With r2SCAN, we obtain for Li4AgCl5 [R3m, rhombohedral] (uniaxial strain ∥ [1-100]: +2%) a lattice constant a of 3.952 Å, a lattice constant c of 48.83 Å, a density of 2.395 g/cm³, a mean distance to the nearest neighbour of 2.378 Å, a shortest distance from Cl to its first shell of neighbours of 2.355 Å and a longest distance from Cl to its first shell of neighbours of 2.596 Å.
With r2SCAN, we obtain for Rb4HClBr2 [P2/m, monoclinic] a lattice constant a of 8.154 Å, a lattice constant b of 4.709 Å, a lattice constant c of 8.182 Å, a density of 3.014 g/cm³, a mean distance to the nearest neighbour of 3.269 Å and a β of the conventional cell of 109.3 °.
Calculations on Ca3GeO [Imma, orthorhombic] (+0.75% equibiaxial strain in (001)) with HSE06 yield a lattice constant a of 6.716 Å, a lattice constant b of 9.500 Å, a lattice constant c of 6.665 Å, a density of 3.262 g/cm³, a mean distance to the nearest neighbour of 2.524 Å and a shortest distance from O to its first shell of neighbours of 2.371 Å. Measurements on Ca3GeO (Imma) find a = 6.69, b = 9.45, c = 6.69 Å (powder X-ray diffraction, on the paper's own axes).
With r2SCAN, we obtain for Sr4P2ClBr [P2/m, monoclinic] a lattice constant a of 7.692 Å, a lattice constant b of 4.448 Å, a lattice constant c of 7.704 Å, a density of 3.527 g/cm³, a mean distance to the nearest neighbour of 3.069 Å and a β of the conventional cell of 109.5 °.